Task: estimate the HSE06 result for Li2MnCrO4 in C2/c, no. 15.
Answer: atomic volume 8.9 Å^3/atom

Task: estimate the r2SCAN+U result for MgCo2O3 in C2/m, no. 12.
Answer: atomic volume 9.6 Å^3/atom

Q: What does r2SCAN+U give for TlMnWCl6 in P-6, no. 174?
A: The atomic volume is 28.6 Å^3/atom.

Q: What does r2SCAN+rVV10 give for BaHfCl6 in R-3, no. 148?
A: The atomic volume is 29.3 Å^3/atom.

Measurements on CoB (Pnma) find a volume of 7.86 Å³/atom (diffraction).
Task: estimate the PBE result for CoB in Cmcm (no spin).
Answer: atomic volume 7.8 Å^3/atom

Task: estimate the r2SCAN result for MgOsSi in Fdd2.
Answer: atomic volume 13.9 Å^3/atom

Task: estimate the r2SCANh result for Mg3ZnS4 in P-43m.
Answer: atomic volume 21.8 Å^3/atom

Task: estimate the r2SCAN result for BaBeZnAs2 in P4/nmm, no. 129.
Answer: atomic volume 21.4 Å^3/atom